Relaxed structures from a DFT study of Bi on Ta's site in LiTaO3 (R3c)

They can include metastable forms and reference structures, such as a clean host or a free molecule. Learned potentials proposed many of the starting structures, and made any amorphous part.

A periodic cell (BiLi38O114Ta37, charge -1, atomic moments summing to 0.9 μB), relaxed in r2SCAN:
190
Lattice="7.706 10.3812 4.6005 12.8434 -1.483 -4.6005 -5.1374 11.8642 -4.6005" pbc="T T T"
Li 7.706 10.383 -9.146
O 8.467 8.898 -7.628
O 6.044 10.463 -7.63
O 8.609 11.779 -7.63
Li 5.133 8.865 -6.846
Li 10.305 8.906 -6.844
Li 7.684 13.37 -6.848
Ta 10.269 5.939 -6.176
Ta 2.58 10.38 -6.176
Ta 10.271 14.819 -6.176
Bi 7.706 10.381 -6.141
O 12.202 3.011 -5.22
O 9.268 4.612 -5.217
O 6.77 5.713 -5.214
O 11.918 5.721 -5.219
O 4.422 7.422 -5.196
O 9.634 7.465 -5.211
O 6.605 8.807 -5.185
O 11.911 9.015 -5.196
O 1.566 9.064 -5.217
O -0.924 10.174 -5.219
O 4.219 10.171 -5.211
O 9.619 10.214 -5.184
O 1.931 11.914 -5.219
O 12.218 11.904 -5.215
O 6.893 12.12 -5.183
O 4.134 13.525 -5.213
O 9.268 13.506 -5.211
O 11.923 14.616 -5.218
O 6.788 14.705 -5.197
O 9.637 16.358 -5.219
O 11.843 17.958 -5.217
Li 10.277 2.969 -4.56
Li 0.005 11.859 -4.559
Li 12.84 16.31 -4.559
Li 2.544 7.415 -4.545
Li 7.715 7.367 -4.538
Li 12.857 7.391 -4.545
Li 5.094 11.881 -4.536
Li 10.312 11.893 -4.537
Li 7.721 16.334 -4.545
Ta 10.261 0.008 -3.886
Ta 7.707 4.442 -3.875
Ta 12.848 4.449 -3.88
Ta -0.002 8.892 -3.879
Ta 5.149 8.881 -3.866
Ta 10.283 8.915 -3.866
Ta 2.563 13.348 -3.875
Ta 7.686 13.344 -3.866
Ta 12.848 13.349 -3.875
Ta -2.554 13.353 -3.886
Ta 10.271 17.798 -3.879
Ta 15.411 17.779 -3.886
O 8.609 -0.195 -2.925
O 5.794 1.533 -2.919
O 10.91 1.534 -2.919
O 3.576 3.123 -2.923
O 8.707 3.131 -2.914
O 13.849 3.126 -2.917
O 6.056 4.247 -2.918
O 11.194 4.244 -2.927
O 3.208 5.965 -2.907
O 8.344 5.986 -2.923
O 13.5 5.975 -2.92
O 0.993 7.566 -2.919
O 11.305 7.556 -2.916
O -1.649 8.689 -2.918
O 3.46 8.676 -2.917
O 8.625 8.695 -2.926
O 13.779 8.693 -2.907
O 0.648 10.429 -2.927
O 5.787 10.427 -2.925
O 10.954 10.405 -2.85
O 16.057 10.433 -2.925
O -1.558 12.03 -2.918
O 3.582 12.025 -2.922
O 8.707 12.02 -2.925
O 13.843 12.019 -2.917
O 0.928 13.139 -2.915
O 11.193 13.131 -2.923
O 16.325 13.149 -2.919
O -1.904 14.888 -2.926
O 3.219 14.877 -2.919
O 8.353 14.911 -2.918
O 13.484 14.872 -2.916
O 16.413 16.449 -2.924
O 1 16.461 -2.917
O 6.131 16.485 -2.905
O 11.276 16.469 -2.926
O 3.486 17.587 -2.924
O 8.625 17.602 -2.92
O 13.766 17.578 -2.919
O 10.918 19.329 -2.918
O 6.103 7.556 -2.849
O 6.061 13.182 -2.85
Li 7.712 1.489 -2.256
Li -0.004 5.928 -2.26
Li 10.274 5.934 -2.266
Li 15.416 5.929 -2.259
Li 2.572 10.377 -2.266
Li 0.004 14.819 -2.256
Li 10.271 14.826 -2.265
Li 15.402 14.83 -2.256
Li 7.705 19.282 -2.259
Li 5.126 5.917 -2.241
Li 7.707 10.38 -2.241
Li 12.86 10.376 -2.24
Li 5.131 14.845 -2.241
Ta 0.011 2.965 -1.574
Ta 5.142 2.967 -1.58
Ta 10.291 2.974 -1.563
Ta 2.573 7.42 -1.581
Ta 7.698 7.41 -1.571
Ta 12.837 7.413 -1.58
Ta 17.976 7.422 -1.573
Ta 0.001 11.844 -1.563
Ta 5.14 11.872 -1.571
Ta 10.283 11.856 -1.571
Ta 15.409 11.864 -1.58
Ta 2.569 16.307 -1.58
Ta 7.711 16.305 -1.58
Ta 12.827 16.32 -1.563
Ta 5.133 20.751 -1.574
O 1.677 2.775 -0.656
O 17.309 8.962 -0.656
O 4.136 19.404 -0.655
O 1.938 0.049 -0.634
O 4.15 1.637 -0.633
O 6.787 2.763 -0.616
O 4.497 4.499 -0.622
O 9.619 4.511 -0.627
O 1.56 6.091 -0.62
O 6.716 6.086 -0.598
O 11.844 6.088 -0.613
O 4.212 7.2 -0.611
O 9.356 7.215 -0.62
O 14.496 7.202 -0.621
O 1.922 8.945 -0.615
O 7.066 8.948 -0.616
O 12.21 8.945 -0.611
O 4.141 10.536 -0.618
O 9.27 10.541 -0.614
O 14.407 10.542 -0.621
O 19.538 10.551 -0.634
O 1.667 11.66 -0.627
O 6.787 11.653 -0.616
O 11.922 11.67 -0.599
O 17.058 11.672 -0.634
O 4.484 13.387 -0.6
O 9.624 13.392 -0.62
O 14.764 13.394 -0.617
O 1.57 14.986 -0.615
O 6.7 14.998 -0.61
O 11.835 14.97 -0.626
O 4.218 16.102 -0.622
O 9.356 16.11 -0.614
O 1.914 17.833 -0.635
O 7.066 17.85 -0.622
O 1.644 20.542 -0.634
Li 7.71 4.445 0.043
Li 2.573 4.456 0.035
Li 5.138 8.891 0.039
Li 10.28 8.899 0.039
Li 15.404 8.896 0.036
Li 2.567 13.344 0.043
Li 7.702 13.348 0.039
Li 12.845 13.348 0.043
Li 5.143 17.786 0.036
Ta 5.137 5.929 0.733
Ta 10.273 5.935 0.721
Ta 2.573 10.379 0.721
Ta 7.706 10.379 0.729
Ta 12.844 10.38 0.733
Ta 5.136 14.83 0.733
Ta 10.272 14.825 0.721
O 3.49 5.726 1.687
O 5.78 7.463 1.677
O 10.925 7.469 1.669
O 3.575 9.049 1.671
O 8.707 9.054 1.681
O 13.846 9.057 1.688
O 6.057 10.177 1.679
O 11.196 10.172 1.678
O 8.354 11.911 1.679
O 6.142 13.508 1.678
O 8.618 14.624 1.67
O 5.782 16.36 1.686
Li 7.702 7.409 2.335
Li 5.136 11.867 2.335
Li 10.279 11.861 2.334

A periodic cell (BiLi38O114Ta37, charge +2), relaxed in r2SCAN with forces of up to 0.10 eV/Å left:
190
Lattice="7.706 10.3812 4.6005 12.8434 -1.483 -4.6005 -5.1374 11.8642 -4.6005" pbc="T T T"
O 6.093 10.445 -7.558
O 8.614 11.794 -7.596
O 8.431 8.879 -7.488
Li 7.702 13.435 -6.872
Li 10.339 8.846 -6.829
Ta 2.479 10.396 -6.269
Bi 7.776 10.458 -6.284
Ta 10.317 5.904 -6.192
Ta 10.284 14.806 -6.191
O 4.256 10.248 -5.323
O 12.202 2.998 -5.215
O 9.274 4.63 -5.206
O 6.767 5.666 -5.225
O 11.954 5.702 -5.228
O 4.404 7.468 -5.19
O 9.714 7.465 -5.232
O 1.597 9.062 -5.218
O 11.888 9.051 -5.207
O -0.908 10.166 -5.228
O 9.487 10.216 -5.185
O 1.934 11.912 -5.24
O 12.214 11.92 -5.217
O 6.933 11.954 -5.177
O 4.127 13.515 -5.215
O 9.263 13.488 -5.234
O 6.79 14.613 -5.215
O 11.926 14.616 -5.226
O 9.637 16.343 -5.23
O 11.862 17.953 -5.198
Li 7.961 7.069 -4.667
Li 10.283 2.977 -4.569
Li 2.496 7.362 -4.591
Li 12.857 7.393 -4.552
Li 0.022 11.842 -4.56
Li 7.712 16.295 -4.566
O 6.749 8.452 -4.514
Li 5.109 11.936 -4.524
Li 10.318 11.897 -4.538
Li 12.82 16.294 -4.542
Ta 4.87 9.061 -3.98
Ta 10.257 0.043 -3.911
Ta 7.704 4.401 -3.876
Ta 12.844 4.435 -3.868
Ta 0.016 8.905 -3.875
Ta 10.335 8.889 -3.859
Ta -2.507 13.347 -3.915
Ta 2.56 13.346 -3.878
Ta 7.721 13.354 -3.852
Ta 12.846 13.366 -3.869
Ta 15.404 17.722 -3.905
Ta 10.244 17.764 -3.899
O 6.32 7.787 -3.214
O 8.615 -0.203 -2.953
O 8.347 5.986 -2.952
O 5.712 10.453 -2.956
O 1.034 16.488 -2.963
O 10.87 19.335 -2.962
O 5.793 1.522 -2.924
O 10.926 1.512 -2.907
O 3.579 3.111 -2.922
O 8.719 3.107 -2.916
O 13.866 3.117 -2.925
O 6.055 4.234 -2.919
O 11.195 4.219 -2.92
O 3.208 5.977 -2.918
O 13.491 5.96 -2.915
O 11.308 7.534 -2.921
O 1.006 7.565 -2.919
O -1.634 8.673 -2.934
O 3.415 8.727 -2.879
O 13.773 8.682 -2.907
O 0.643 10.437 -2.925
O 10.974 10.427 -2.905
O 16.068 10.415 -2.909
O -1.581 12.023 -2.908
O 3.556 12.026 -2.923
O 8.713 12.005 -2.921
O 13.859 12.028 -2.918
O 0.911 13.144 -2.932
O 6.067 13.149 -2.904
O 11.196 13.137 -2.925
O 16.334 13.137 -2.91
O -1.895 14.882 -2.941
O 3.22 14.871 -2.914
O 8.372 14.874 -2.915
O 13.469 14.899 -2.919
O 6.143 16.435 -2.909
O 11.288 16.484 -2.918
O 16.416 16.452 -2.907
O 3.496 17.593 -2.923
O 8.613 17.569 -2.925
O 13.782 17.613 -2.884
O 8.738 8.716 -2.84
Li 12.751 19.237 -2.784
Li 7.715 1.48 -2.259
Li 0.004 5.91 -2.272
Li 10.295 5.896 -2.295
Li 15.409 5.921 -2.275
Li 7.66 10.358 -2.311
Li 12.867 10.374 -2.271
Li 0.019 14.842 -2.267
Li 10.291 14.824 -2.252
Li 15.392 14.827 -2.253
Li 7.683 19.246 -2.267
Li 5.078 5.813 -2.203
Li 2.532 10.42 -2.188
Li 5.139 14.812 -2.247
Ta 0.011 2.963 -1.58
Ta 5.15 2.956 -1.589
Ta 10.277 2.965 -1.56
Ta 2.536 7.38 -1.552
Ta 7.818 7.433 -1.575
Ta 12.847 7.399 -1.571
Ta 17.992 7.391 -1.594
Ta 15.403 11.845 -1.599
Ta 0.011 11.879 -1.566
Ta 5.134 11.861 -1.571
Ta 10.268 11.851 -1.586
Ta 2.591 16.291 -1.594
Ta 7.709 16.297 -1.556
Ta 5.147 20.755 -1.578
Ta 12.822 16.338 -1.546
O 6.659 6.146 -0.741
O 4.222 7.212 -0.653
O 7.061 8.937 -0.658
O 1.935 0.042 -0.627
O 4.155 1.615 -0.626
O 1.67 2.749 -0.649
O 6.789 2.761 -0.625
O 4.5 4.491 -0.638
O 9.63 4.504 -0.624
O 1.568 6.053 -0.609
O 11.848 6.078 -0.6
O 9.386 7.213 -0.596
O 14.503 7.187 -0.637
O 1.918 8.923 -0.594
O 12.204 8.936 -0.618
O 17.364 8.919 -0.604
O 4.128 10.536 -0.62
O 9.293 10.534 -0.609
O 14.411 10.528 -0.624
O 19.541 10.532 -0.632
O 6.783 11.638 -0.633
O 1.66 11.651 -0.62
O 11.933 11.665 -0.619
O 17.07 11.651 -0.616
O 4.482 13.396 -0.618
O 9.64 13.382 -0.617
O 14.78 13.372 -0.606
O 1.566 15.001 -0.626
O 6.703 14.975 -0.615
O 11.837 14.992 -0.616
O 4.223 16.108 -0.622
O 9.357 16.084 -0.619
O 1.922 17.833 -0.61
O 7.085 17.843 -0.624
O 4.141 19.444 -0.593
O 1.654 20.534 -0.614
Li 2.577 4.429 0.032
Li 7.697 4.472 0.005
Li 5.147 8.898 0.009
Li 15.435 8.861 -0.028
Li 2.563 13.345 0.03
Li 7.707 13.329 0.036
Li 12.843 13.353 0.024
Li 5.163 17.789 0.032
Li 10.297 8.899 0.059
Ta 5.139 5.936 0.707
Ta 2.571 10.363 0.733
Ta 7.714 10.366 0.709
Ta 12.817 10.408 0.687
Ta 5.135 14.81 0.727
Ta 10.276 14.812 0.73
Ta 10.303 5.898 0.75
O 3.505 5.725 1.672
O 10.921 7.444 1.693
O 5.801 7.454 1.665
O 3.578 9.044 1.687
O 8.716 9.047 1.681
O 13.812 9.047 1.681
O 6.069 10.155 1.674
O 11.197 10.166 1.674
O 8.339 11.896 1.672
O 6.142 13.498 1.679
O 8.624 14.614 1.677
O 5.795 16.35 1.677
Li 7.717 7.411 2.323
Li 5.159 11.845 2.319
Li 10.263 11.854 2.312
Li 7.697 10.379 4.447

A periodic cell (BiLi16O48Ta15), relaxed in r2SCAN with forces of up to 0.13 eV/Å left:
80
Lattice="5.1374 -8.8982 0 -5.1374 -8.8982 0 -5.1374 -2.9661 -9.201" pbc="T T T"
Li -7.702 -16.301 -9.198
Li -5.124 -11.858 -9.172
Li -7.685 -7.423 -9.153
Ta -5.162 -14.841 -8.488
Ta -7.677 -10.371 -8.479
Ta -2.581 -10.329 -8.492
Ta -5.109 -5.963 -8.492
O -4.241 -19.411 -7.563
Li -2.594 -13.376 -7.648
O -1.603 -11.758 -7.596
O -4.389 -4.431 -7.554
O -4.135 -16.128 -7.498
O -6.792 -15.03 -7.509
O -1.626 -15.042 -7.52
O -4.512 -13.279 -7.537
O -6.698 -11.683 -7.495
O -4.203 -10.573 -7.508
O -7.061 -8.836 -7.517
O -1.901 -8.841 -7.51
O -4.124 -7.277 -7.512
Li -5.117 -17.744 -6.858
Li -5.15 -8.897 -6.861
Li -7.655 -13.332 -6.844
Ta -2.574 -16.284 -6.163
Ta -5.096 -11.876 -6.165
Bi -0.012 -11.878 -6.207
Ta -2.562 -7.406 -6.157
O -3.577 -17.645 -5.225
O -3.246 -14.819 -5.16
O -6.105 -13.189 -5.204
O -3.478 -12.04 -5.173
O -5.758 -10.323 -5.218
O -0.759 -10.252 -5.188
O -3.563 -8.721 -5.198
O -6.065 -7.62 -5.206
O -0.917 -7.595 -5.196
O -3.202 -5.869 -5.21
O -3.353 -3.12 -5.194
O -0.967 -13.338 -5.133
Li -7.672 -10.338 -4.625
Li -2.591 -10.363 -4.528
Li -5.101 -5.974 -4.527
Li -0.001 -5.924 -4.549
Ta -2.551 -13.344 -3.904
Ta -5.139 -8.898 -3.886
Ta 0.008 -8.905 -3.877
Ta -2.56 -4.429 -3.871
O -1.646 -17.995 -2.912
O -1.571 -14.657 -2.874
O -4.209 -13.562 -2.905
O 0.945 -13.532 -2.902
O -1.93 -11.81 -2.911
O -4.132 -10.205 -2.907
O 1.002 -10.236 -2.91
O -1.637 -9.085 -2.889
O 0.664 -7.382 -2.898
O -4.493 -7.348 -2.929
O -1.553 -5.785 -2.918
O -1.882 -2.929 -2.879
Li -5.095 -11.869 -2.276
Li -0.022 -11.867 -2.286
Li -2.561 -7.402 -2.251
Li 2.575 -7.395 -2.273
Ta 0.01 -14.834 -1.585
Ta -2.558 -10.368 -1.583
Ta 2.578 -10.384 -1.597
Ta 0.003 -5.927 -1.607
O -0.997 -16.141 -0.619
O -0.629 -13.282 -0.617
O -3.573 -11.709 -0.63
O 1.6 -11.67 -0.553
O -0.92 -10.583 -0.611
O 1.939 -8.862 -0.597
O -3.205 -8.841 -0.62
O -0.995 -7.252 -0.613
O -3.478 -6.127 -0.621
O 1.656 -6.137 -0.615
O -0.634 -4.407 -0.612
O -0.939 -1.685 -0.575
Li 0.003 -17.77 -0.015

A periodic cell (BiLi38O114Ta37), relaxed in r2SCAN with forces of up to 0.13 eV/Å left:
190
Lattice="7.706 10.3812 4.6005 12.8434 -1.483 -4.6005 -5.1374 11.8642 -4.6005" pbc="T T T"
O 8.442 8.924 -7.581
O 6.083 10.475 -7.586
O 8.602 11.745 -7.582
Li 5.111 8.863 -6.867
Li 10.32 8.893 -6.848
Li 7.69 13.385 -6.847
Ta 10.275 5.937 -6.18
Ta 2.577 10.38 -6.18
Bi 7.708 10.382 -6.209
Ta 10.274 14.826 -6.18
O 12.202 3.016 -5.225
O 9.272 4.614 -5.222
O 6.784 5.715 -5.223
O 11.923 5.727 -5.224
O 4.474 7.448 -5.215
O 9.633 7.47 -5.222
O 6.671 8.909 -5.209
O 11.866 9.046 -5.218
O 1.569 9.061 -5.223
O -0.917 10.176 -5.223
O 4.223 10.172 -5.221
O 9.498 10.222 -5.208
O 1.932 11.913 -5.223
O 12.215 11.913 -5.224
O 6.952 12.012 -5.205
O 4.131 13.515 -5.224
O 9.268 13.505 -5.223
O 11.923 14.62 -5.222
O 6.786 14.651 -5.216
O 9.635 16.359 -5.222
O 11.846 17.956 -5.22
Li 10.283 2.982 -4.558
Li 2.565 7.418 -4.554
Li 7.727 7.376 -4.556
Li 12.845 7.412 -4.556
Li 0.01 11.856 -4.559
Li 5.1 11.873 -4.552
Li 7.707 16.317 -4.555
Li 12.834 16.316 -4.558
Li 10.302 11.894 -4.545
Ta 10.258 0.022 -3.896
Ta 7.709 4.445 -3.88
Ta 12.845 4.452 -3.881
Ta 0.002 8.897 -3.881
Ta 5.144 8.896 -3.869
Ta 10.275 8.905 -3.872
Ta 2.566 13.348 -3.88
Ta 7.705 13.347 -3.872
Ta -2.543 13.352 -3.895
Ta 12.846 13.35 -3.88
Ta 10.272 17.795 -3.881
Ta 15.406 17.772 -3.897
O 8.622 -0.197 -2.926
O 5.788 1.533 -2.92
O 10.919 1.528 -2.924
O 3.575 3.126 -2.922
O 8.713 3.127 -2.923
O 13.853 3.133 -2.924
O 6.059 4.246 -2.922
O 11.194 4.238 -2.931
O 3.215 5.977 -2.92
O 8.349 5.986 -2.929
O 13.493 5.98 -2.925
O 1.002 7.573 -2.922
O 6.125 7.568 -2.891
O 11.289 7.571 -2.923
O -1.644 8.69 -2.924
O 3.48 8.686 -2.924
O 8.63 8.695 -2.919
O 13.771 8.691 -2.921
O 0.646 10.434 -2.928
O 5.785 10.427 -2.919
O 10.936 10.423 -2.898
O 16.06 10.43 -2.922
O -1.564 12.03 -2.925
O 3.58 12.025 -2.928
O 8.708 12.027 -2.917
O 13.847 12.023 -2.921
O 0.923 13.14 -2.926
O 11.196 13.136 -2.929
O 16.333 13.144 -2.919
O 6.061 13.161 -2.894
O -1.913 14.88 -2.925
O 3.22 14.878 -2.922
O 8.355 14.892 -2.924
O 13.491 14.878 -2.924
O 1.005 16.468 -2.92
O 6.143 16.478 -2.922
O 11.284 16.473 -2.926
O 16.415 16.465 -2.925
O 3.492 17.589 -2.925
O 8.628 17.596 -2.922
O 13.77 17.586 -2.929
O 10.918 19.33 -2.927
Li 7.712 1.485 -2.255
Li 0.004 5.936 -2.262
Li 5.128 5.932 -2.258
Li 10.275 5.938 -2.268
Li 15.412 5.932 -2.273
Li 2.577 10.384 -2.271
Li 12.852 10.373 -2.259
Li 0.004 14.827 -2.262
Li 5.146 14.841 -2.256
Li 10.278 14.83 -2.262
Li 15.411 14.834 -2.256
Li 7.711 19.281 -2.26
Li 7.712 10.381 -2.237
Ta 0.004 2.97 -1.581
Ta 5.144 2.971 -1.586
Ta 10.279 2.972 -1.572
Ta 2.569 7.417 -1.581
Ta 7.703 7.411 -1.577
Ta 12.845 7.415 -1.581
Ta 17.978 7.415 -1.582
Ta 0.005 11.859 -1.573
Ta 5.141 11.873 -1.578
Ta 10.283 11.862 -1.576
Ta 15.406 11.864 -1.586
Ta 2.574 16.306 -1.587
Ta 7.711 16.312 -1.581
Ta 12.838 16.313 -1.573
Ta 5.141 20.758 -1.581
O 1.935 0.054 -0.635
O 4.141 1.643 -0.626
O 1.658 2.765 -0.634
O 6.788 2.761 -0.621
O 4.495 4.497 -0.622
O 9.628 4.503 -0.625
O 1.565 6.091 -0.626
O 6.71 6.088 -0.613
O 11.842 6.093 -0.624
O 4.217 7.204 -0.62
O 9.355 7.209 -0.623
O 14.497 7.205 -0.626
O 1.928 8.947 -0.622
O 7.067 8.948 -0.621
O 12.207 8.948 -0.622
O 17.33 8.948 -0.631
O 4.138 10.543 -0.621
O 9.274 10.542 -0.622
O 14.412 10.542 -0.623
O 19.539 10.546 -0.638
O 1.659 11.661 -0.624
O 6.788 11.655 -0.622
O 11.926 11.665 -0.613
O 17.061 11.663 -0.626
O 4.49 13.393 -0.613
O 9.635 13.396 -0.623
O 14.77 13.394 -0.62
O 1.572 14.991 -0.62
O 6.702 14.995 -0.622
O 11.842 14.982 -0.625
O 4.22 16.107 -0.624
O 9.358 16.107 -0.622
O 1.924 17.841 -0.628
O 7.066 17.849 -0.625
O 4.138 19.429 -0.634
O 1.651 20.549 -0.634
Li 7.71 4.45 0.033
Li 2.57 4.455 0.023
Li 5.138 8.896 0.026
Li 10.279 8.898 0.032
Li 15.415 8.887 0.038
Li 2.569 13.346 0.027
Li 7.706 13.353 0.037
Li 12.843 13.35 0.035
Li 5.148 17.796 0.032
Ta 5.138 5.93 0.725
Ta 10.278 5.935 0.719
Ta 2.573 10.382 0.719
Ta 7.709 10.382 0.723
Ta 12.848 10.382 0.723
Ta 5.137 14.835 0.724
Ta 10.275 14.83 0.719
O 3.493 5.725 1.683
O 5.784 7.463 1.676
O 10.926 7.466 1.673
O 3.575 9.055 1.675
O 8.713 9.059 1.678
O 13.851 9.059 1.68
O 6.063 10.177 1.68
O 11.2 10.173 1.676
O 8.353 11.914 1.676
O 6.146 13.511 1.673
O 8.626 14.626 1.672
O 5.783 16.364 1.679
Li 7.706 7.42 2.318
Li 5.146 11.869 2.317
Li 10.279 11.863 2.325
Li 7.7 10.381 4.567

A periodic cell (BiLi16O48Ta15, charge +2), relaxed in HSE06 with forces of up to 0.22 eV/Å left:
80
Lattice="5.1374 -8.8982 0 -5.1374 -8.8982 0 -5.1374 -2.9661 -9.201" pbc="T T T"
Li -2.572 -16.297 -9.105
Ta -5.163 -14.847 -8.514
Ta -7.638 -10.34 -8.498
Ta -2.586 -10.326 -8.518
Ta -5.147 -5.985 -8.468
O -4.234 -19.318 -7.614
O -4.555 -13.262 -7.583
O -1.575 -11.738 -7.572
O -4.204 -10.573 -7.561
O -4.114 -16.096 -7.514
O -6.773 -15.072 -7.532
O -1.632 -15.004 -7.459
O -6.754 -11.686 -7.471
O -1.9 -8.861 -7.522
O -7.082 -8.821 -7.522
O -4.128 -7.244 -7.483
Li -2.647 -13.351 -7.409
O -4.453 -4.454 -7.431
Li -5.123 -17.671 -6.867
Li -5.155 -8.869 -6.846
Li -2.538 -4.528 -6.842
Ta -5.184 -11.853 -6.254
Bi 0.1 -11.737 -6.312
Ta -2.533 -7.442 -6.179
Ta -2.604 -16.268 -6.132
O -3.432 -12.006 -5.316
O -3.593 -17.633 -5.218
O -3.295 -14.78 -5.16
O -6.058 -13.154 -5.194
O -5.73 -10.329 -5.236
O -3.583 -8.682 -5.196
O -6.1 -7.666 -5.216
O -0.908 -7.672 -5.212
O -3.089 -5.871 -5.218
O -3.394 -3.141 -5.17
O -0.737 -10.344 -5.142
Li -4.883 -6.25 -4.696
Li -2.534 -19.238 -4.561
Li -0.065 -5.99 -4.61
O -0.959 -13.775 -4.457
Li -2.584 -10.297 -4.527
Ta -2.82 -13.176 -3.958
Ta -5.162 -8.922 -3.874
Ta -2.516 -4.433 -3.863
Ta 0.028 -8.899 -3.84
O -1.378 -14.423 -3.193
O -4.52 -7.331 -2.96
O -1.647 -18.02 -2.916
O -2.037 -11.776 -2.928
O -4.149 -10.183 -2.886
O 1.015 -10.221 -2.891
O -1.627 -9.103 -2.904
O 0.652 -7.376 -2.877
O -1.525 -5.778 -2.907
O -1.863 -2.91 -2.9
O -4.263 -13.521 -2.842
O 1.057 -13.513 -2.831
Li -0.075 -11.874 -2.353
Li -2.565 -7.446 -2.366
Li 2.53 -7.563 -2.188
Li -0.008 -2.905 -2.182
Ta 0.123 -14.801 -1.589
Ta -2.576 -10.353 -1.555
Ta 2.583 -10.429 -1.582
Ta -0.021 -5.943 -1.566
O -1.048 -16.056 -0.741
O -0.623 -13.283 -0.666
O -3.588 -11.654 -0.568
O 1.596 -11.682 -0.568
O -0.929 -10.597 -0.636
O 1.995 -8.856 -0.618
O -3.206 -8.809 -0.623
O -0.979 -7.272 -0.59
O -3.441 -6.111 -0.626
O 1.647 -6.127 -0.626
O -0.635 -4.426 -0.552
O -0.922 -1.711 -0.585
Li -5.165 -8.863 -0.199
Li 0.072 -8.953 -0.062
Li -2.552 -13.312 -0.011

A periodic cell (BiLi16O48Ta15), relaxed in HSE06 with forces of up to 0.12 eV/Å left:
80
Lattice="5.1374 -8.8982 0 -5.1374 -8.8982 0 -5.1374 -2.9661 -9.201" pbc="T T T"
Li -2.569 -16.317 -9.175
Li -5.127 -11.87 -9.177
Li -2.562 -7.413 -9.178
Ta -5.138 -14.833 -8.481
Ta -7.679 -10.375 -8.492
Ta -2.588 -10.363 -8.49
Ta -5.142 -5.956 -8.489
O -4.224 -19.427 -7.562
O -1.606 -11.743 -7.565
O -4.429 -4.423 -7.561
O -4.125 -16.131 -7.514
O -6.77 -15.054 -7.519
O -1.628 -15.047 -7.517
O -4.513 -13.297 -7.522
O -6.703 -11.681 -7.511
O -4.208 -10.596 -7.521
O -1.94 -8.855 -7.522
O -7.07 -8.847 -7.525
O -4.129 -7.248 -7.518
Li -7.67 -13.352 -6.869
Li -2.581 -13.385 -6.872
Li -5.137 -8.899 -6.87
Li -0.019 -8.867 -6.861
Ta -2.574 -16.32 -6.171
Ta -5.128 -11.873 -6.171
Bi 0.002 -11.866 -6.216
Ta -2.567 -7.409 -6.169
O -3.577 -17.63 -5.216
O -3.211 -14.798 -5.214
O -1.026 -13.297 -5.204
O -6.122 -13.18 -5.208
O -3.493 -12.079 -5.212
O -5.751 -10.335 -5.22
O -0.722 -10.258 -5.203
O -3.575 -8.714 -5.212
O -6.074 -7.638 -5.213
O -0.933 -7.613 -5.21
O -3.196 -5.877 -5.222
O -3.387 -3.139 -5.197
Li -2.547 -19.261 -4.561
Li -2.589 -10.366 -4.554
Li -5.13 -5.958 -4.564
Li 0.007 -5.933 -4.576
Ta -2.557 -13.346 -3.875
Ta -5.138 -8.9 -3.881
Ta -0.003 -8.907 -3.872
Ta -2.572 -4.441 -3.871
O -1.636 -18.024 -2.923
O -1.574 -14.656 -2.892
O -4.207 -13.566 -2.917
O 0.932 -13.558 -2.92
O -1.932 -11.819 -2.919
O -4.12 -10.2 -2.919
O 1.006 -10.211 -2.916
O -1.631 -9.102 -2.895
O -4.514 -7.362 -2.926
O 0.636 -7.37 -2.916
O -1.562 -5.764 -2.913
O -1.922 -2.931 -2.896
Li 0.001 -11.867 -2.261
Li -2.576 -7.414 -2.276
Li 2.573 -7.422 -2.274
Li 0.01 -2.96 -2.276
Ta 0 -14.835 -1.576
Ta -2.565 -10.38 -1.574
Ta 2.573 -10.388 -1.574
Ta 0 -5.932 -1.602
O -1.008 -16.138 -0.622
O -0.621 -13.299 -0.618
O -3.574 -11.695 -0.627
O 1.564 -11.689 -0.612
O -0.931 -10.598 -0.611
O -3.193 -8.85 -0.622
O 1.942 -8.85 -0.63
O -1.003 -7.239 -0.617
O 1.635 -6.152 -0.616
O -3.494 -6.146 -0.627
O -0.623 -4.409 -0.616
O -0.929 -1.704 -0.618
Li -5.139 -8.893 -0.017
